WC predicts that a free-standing 2D crystal of Bi2Te2Se (+2% in-plane biaxial strain) has a theoretical band gap of 0.7 eV.

SCAN gives AgCl (#186) (remark: without LO-TO splitting) a top optical phonon of 233 cm⁻¹. When AgCl (Fm-3m) is measured, the highest zone-centre phonon is 119 cm⁻¹ (25 K, far-infrared reflection).

HSEsol gives B2NP (P3m1) a theoretical smallest direct gap of 1.784 eV.

DFT-PBEsol predicts that BAlAsSb (#160) has a hole mass (harmonic mean over directions) of 0.213 m_e, a shear modulus (Hill average) of 53.43 GPa, a Young's modulus (Hill average) of 131.9 GPa, an elastic constant C11 of 161.6 GPa and an elastic constant C12 of 42.00 GPa.

DFT-PBE gives BaSrPbSnO6 (#156) a volume of 19 Å³ per atom.

DFT-PBEsol predicts that TiGeSi2N4O2 (#1) (uniaxial [010] strain of +2.4%) has a lattice constant a of 5.060 Å, a lattice constant b of 5.558 Å, a lattice constant c of 5.403 Å, a density of 3.280 g/cm³, a mean distance to the nearest neighbour of 1.722 Å and a shortest distance from O to its first shell of neighbours of 1.651 Å.

PET-OMAD-S (machine-learned potential) gives Ga2AlAs3 (Imm2) (+3% uniaxial strain along [010], other dimensions held) a lowest optical phonon at the zone centre (negative if imaginary) of 74.56 cm⁻¹.

PET-OMat-S (machine-learned potential) predicts that Al3AsSb2 (#119) has a shear modulus (Hill average) of 31.34 GPa, a Young's modulus (Hill average) of 78.71 GPa, an elastic constant C11 of 101.2 GPa, an elastic constant C12 of 21.14 GPa, an elastic constant C13 of 39.05 GPa and an elastic constant C33 of 82.22 GPa.

DFT (LDA) gives Ti6C5 (C2/m) a theoretical band gap of 0.0 eV.

DFT (LDA) gives Na4AlVO6 (F222) (remark: doubtful: it includes the strain energy of another functional's geometry) an energy of formation of -2.6 eV per atom.

DFT (LDA) predicts that Pb2HfSnO6 (#123) (using the Pb2TiSnO6 cell parameters) (remark: doubtful) has a mean electron mass of 0.26 electron masses.

HSE06@PBE predicts that GaAlN2 (P3m1) (-2.25% uniaxial strain along [0001]) has a theoretical band gap of 4.1 eV.

PET-MAD-S 1.6 (machine-learned potential) gives elpasolite Cs2LiLaCl6 a bulk modulus of 21 GPa.

DFT-PBEsol predicts that beta-Sn (remark: without LO-TO splitting) has a top optical phonon of 132 cm⁻¹. In the lab, Sn (I41/amd) shows a highest zone-centre phonon of 132.5 cm⁻¹ (β-Sn, Γ5 mode, neutron scattering).

DFT-PBEsol gives Cd2ZnSe3 (#156) a lattice constant a of 4.190 Å, a lattice constant c of 10.35 Å, a density of 5.562 g/cm³ and a mean distance to the nearest neighbour of 2.538 Å.

DFT-PBE predicts that KNaGeAs2 (#46) has a theoretical smallest direct gap of 0.740 eV.

vdW-DF-cx gives SrAl2Se4 (#66) (using the SrGa2Se4 cell parameters) (remark: doubtful) a hole mass (harmonic mean over directions) of 0.688 m_e.

rev-vdW-DF2 gives ordered HgS0.5Se0.5 (#38) a density of 8.933 g/cm³, a mean distance to the nearest neighbour of 2.709 Å, a lattice constant a of 3.843 Å, a lattice constant b of 3.758 Å, a lattice constant c of 13.18 Å and a mean distance from the Hg site to its first shell of neighbours of 2.826 Å.

DFT (LDA) predicts that NiO (#166) (under uniaxial strain of +3% in the [11-20] direction, other dimensions fixed) has a theoretical band gap of 0.4 eV. Measurements on unstrained NiO (R-3m) find a band gap of 4.0 eV (powder, O K-edge x-ray emission and absorption).

DFT-PBE predicts that Nb (Im-3m) has a volume of 18 Å³ per atom. Experimentally, it has a volume of 17.98 Å³/atom (diffraction).

r²SCAN+rVV10 predicts that InGaZnO4 (#160) ((0001) biaxial strain, ε = -1.6%) has a mean electron mass of 0.23 electron masses. Experimentally, unstrained InGaZnO4 (amorphous) has an electron mass of 0.34 m_e.

DFT (r2SCAN) gives a free-standing 2D crystal of ZrTiSeS3O2 (+4% in-plane biaxial strain) (remark: doubtful) an electron affinity of 4.7 eV.

DFT-PBEsol predicts that Mg2SSe (P63mc) has an energy of formation of -1.3 eV per atom.

DFT-PBEsol predicts that NiCuAl4 (#123) has an energy of formation of -0.2 eV per atom.

MACE-MPA-0 (machine-learned potential) gives HfVN2 (#156) a volume of 10 Å³ per atom.

PBE+D3(BJ) gives WMoSe4 (Pmmn) (+1% biaxial strain in the (010) plane) a lattice constant a of 3.313 Å, a lattice constant b of 12.71 Å, a lattice constant c of 5.739 Å, a density of 8.189 g/cm³, a mean distance to the nearest neighbour of 2.537 Å and a shortest distance from Mo to its first shell of neighbours of 2.536 Å.

SevenNet-0 (machine-learned potential) predicts that BaSnHf2O6 (#25) has a shear modulus (Hill average) of 66.46 GPa, a Young's modulus (Hill average) of 170.6 GPa, a Poisson's ratio (Hill average) of 0.283, a longitudinal speed of sound in a polycrystal of 5.249 km/s, a transverse speed of sound in a polycrystal of 2.887 km/s and an elastic Debye temperature of 390.5 K.

DFT-PBEsol predicts that LuInGa2O6 (R3) (+1.6% biaxial strain in the (0001) plane) has an energy relative to the unstrained cell of 6.238 meV/atom and a mean in-plane stress, positive in tension of 5.688 GPa.

MACE-MPA-0 (machine-learned potential) predicts that Nb2Mo2Ge3Si5 (Amm2) has a volume of 15 Å³ per atom.

DFT-PBEsol predicts that InAlO3 (#194) (uniaxial [0001] strain of -0.5%) has an energy relative to the unstrained cell of 0.234 meV/atom and a uniaxial stress, positive in tension of -1.161 GPa.

rev-vdW-DF2 gives CdI2-type FeBr2 (P-3m1) a lattice constant a of 3.674 Å, a lattice constant c of 6.214 Å, a density of 4.930 g/cm³ and a mean distance to the nearest neighbour of 2.602 Å. Measurements on it find a = 3.776 Å (CdI2-type) and a density of 4.636 g/cm³ (298 K).

DFT-PBE gives Ru7Ni3 (#38) ((100) biaxial strain, ε = +0.8%) a longest distance from Ni to its first shell of neighbours of 2.712 Å and a strain normal to the (100) plane of -0.464 %.